DFT results

| Formula | Symmetry | Case | Method | Result | experiment |
|---|---|---|---|---|---|
| YPb2 | Cmcm | - | HSEsol+SOC | atomic volume 27.3 Å3/atom | volume 27.77 Å³/atom (diffraction) |
| SrPdAl3 intermetallic | #107 | sheared by +2.25% between the [001] and [110] axes | PET-OMat-S (machine-learned potential) | frequency of the lowest Γ-point optical mode (negative values denote imaginary frequencies) 101.4 cm⁻¹ | - |
| Ba2Br5 (barium bromide) | #72 | - | DFT-PBEsol | atomic volume 31.3 Å3/atom | - |
| KRb3Ag4Se4 (potassium rubidium silver selenide) | #107 | - | DFT-HSE06 | calculated bandgap 1.38 eV | - |